Calculated properties

When Au2PdIn (No. 123) is calculated with GGA-PBEsol, the theoretical band gap is 0.00 eV.

We ran GGA-PBE on VAlO3 (R3c) (spins ferromagnetic) and found that its largest spin moment on one atom is 1.519 μB.

When cubic perovskite CaTiO3 (external pressure of 1.5 GPa) is calculated with DFT-LDA, the mean electron mass is 0.49 m_e.

We ran PET-OMat-S (machine-learned potential) on calcite-type AlBO3 (R-3c) and found that its volume is 8.1 Å³/atom. When it is measured, the volume is 7.91 Å³/atom (diffraction).

We ran GFN1-xTB (tight binding) on Pd (No. 139) and found that its energy relative to the fcc structure is 18.45 meV/atom.

When beta-quartz SiO2 is calculated with WC, the energy relative to the P41212 structure is 11.10 meV/atom.

We ran DFT-LDA on Mg2CdZn5O8 (No. 8) (+1% (001) biaxial strain) and found that its theoretical band gap is 0.84 eV.

We ran GGA-PBE on NiAl2 (No. 139) and found that its density of states within about 0.2 eV of the Fermi level is 0.271 states/eV per atom and its mean Fermi velocity is 7.828 10⁵ m/s.

We ran GGA-PBE on TaSi3Ge4 (No. 215) and found that its volume is 23.3 Å³/atom.

We ran MACE-MPA-0+D3(BJ) (machine-learned potential) on Zn2SO4 (No. 13) and found that its lowest optical phonon at the zone centre (negative if imaginary) is 17.07 cm⁻¹.

We ran GGA-PBE on TaNb3Se8 (No. 10) (in the TaNb3S8 lattice) and found that its theoretical band gap is 0.00 eV.

We ran GGA-PBEsol on CaSe (No. 225) (in the CaS lattice) and found that its theoretical band gap is 1.50 eV. In experiments on unstrained CaSe (Fm-3m), the band gap is 3.85 eV.